Calculated properties

When W$_3$MoO$_{12}$ in I4mm (under biaxial strain of +1.2% in the (001) plane) is calculated with DFT (PBEsol), the volume is 14.1 Å³ per atom.
When SrCaS$_2$ in R$\bar{3}$m is calculated with DFT (PBE), the volume is 25.6 Å³ per atom.
When BaAl$_2$ in P4/nmm is calculated with DFT (PBEsol), the volume is 28.2 Å³ per atom.
When Ge$_8$Si$_7$C in Cm (at 6 GPa) is calculated with DFT (PBE), the volume is 19.2 Å³ per atom.
When Pb$_2$SbAsTe$_5$ in P3m1 is calculated with optB88-vdW, the volume is 33.7 Å³ per atom.
When Mg$_2$AgPt in Fm$\bar{3}$m (at 8 GPa) is calculated with DFT-LDA, the volume is 14.8 Å³ per atom.
When TeTiO$_4$ in Cmmm is calculated with DFT (PBEsol), the volume is 12.2 Å³ per atom.
When Nb$_4$AlN$_5$ in R$\bar{3}$m is calculated with MACE-MPA-0 (machine-learned potential), the volume is 10.5 Å³ per atom.
We ran DFT (PBE) on coloradoite (mercury(II) telluride) and found that its volume is 37.0 Å³ per atom. In the lab, it shows a volume of 33.50 Å³/atom (diffraction).
When ZrSn$_3$S$_4$Se$_4$ in P3m1 (under biaxial strain of +2.4% in the (0001) plane) is calculated with PET-MAD-S 1.6+D3(BJ) (machine-learned potential), the volume is 25.2 Å³ per atom.
When CdZn4Se5 in R3m (-0.5% biaxial strain in the (0001) plane) is calculated with Stillinger-Weber (force field), the volume is 23.5 Å³ per atom.
When K2PdC2 in P-3m1 (-1.5% biaxial strain in the (10-10) plane) is calculated with r2SCAN meta-GGA, the volume is 23.4 Å³ per atom.
When TaZrCN in R3m is calculated with DFT (PBEsol), the volume is 11.5 Å³ per atom.
When ZrPtSSe$_3$ in P3m1 is calculated with PBE+D3(BJ), the volume is 21.8 Å³ per atom.
When InGaSeTe in P$\bar{3}$m1 (under biaxial strain of +1% in the (0001) plane) is calculated with PBE+D3(BJ), the volume is 30.0 Å³ per atom.
We ran DFT (PBEsol) on Ca$_2$OF$_2$ in Cmmm and found that its volume is 14.4 Å³ per atom.
When MgCd$_4$Se$_5$ in I$\bar{4}$m2 (+1% uniaxial deformation along [110]) is calculated with DFT (PBEsol), the volume is 27.8 Å³ per atom.
When Li$_8$S$_3$O in Pm$\bar{3}$m (under biaxial strain of +0.75% in the (001) plane) is calculated with DFT (PBEsol), the volume is 13.4 Å³ per atom.
We ran revPBE on nickelous oxide in P4$_2$/mmc and found that its volume is 10.3 Å³ per atom. When NiO (Fm-3m) is measured, the volume is 9.08 Å³/atom (diffraction).
We ran MACE-MPA-0 (machine-learned potential) on Al$_2$NP in P3m1 (under biaxial strain of -0.75% in the (10$\bar{1}$0) plane) and found that its volume is 15.1 Å³ per atom.
When MgSc$_6$HfO$_{12}$ in C2 (under biaxial strain of -0.5% in the (001) plane) is calculated with SevenNet-l3i5 (machine-learned potential), the volume is 14.2 Å³ per atom.
When Sn$_5$C$_4$Ge in R3m (at 20 GPa) is calculated with MACE-MPA-0 (machine-learned potential), the volume is 16.1 Å³ per atom.
We ran r2SCAN meta-GGA on ZnAl in R$\bar{3}$m and found that its volume is 15.3 Å³ per atom.
When RbBaInP$_2$ in P$\bar{4}$m2 is calculated with PET-MAD-S 1.6 (machine-learned potential), the volume is 40.9 Å³ per atom.
We ran PET-MAD-S 1.6 (machine-learned potential) on Pb$_3$HgVP$_4$ in P$\bar{4}$3m (at 4 GPa) and found that its volume is 25.5 Å³ per atom.
When MgZn$_2$SeTe$_2$ in P3m1 is calculated with revPBE+D3, the volume is 28.5 Å³ per atom.
We ran DFT (PBE) on Tm$_4$Ni$_2$InGe$_4$ in C2/m and found that its volume is 19.4 Å³ per atom. In the lab, it shows a volume of 19.06 Å³/atom (293 K, diffraction).
When InAlPSb in P3m1 (under biaxial strain of -3% in the (11$\bar{2}$0) plane) is calculated with PET-MAD-S 1.6 (machine-learned potential), the volume is 26.3 Å³ per atom.
When TiTa$_2$NbCo$_8$ in P3m1 is calculated with DFT (PBEsol), the volume is 12.1 Å³ per atom.
When Ta2VN3 in P-6m2 is calculated with DFT (PBE), the volume is 10.3 Å³ per atom.
When BiSbSe3 in Cm is calculated with r²SCAN+D3(BJ), the volume is 28.1 Å³ per atom.
We ran DFT (PBE) on SmMnCu$_4$In in Pnma and found that its volume is 16.4 Å³ per atom.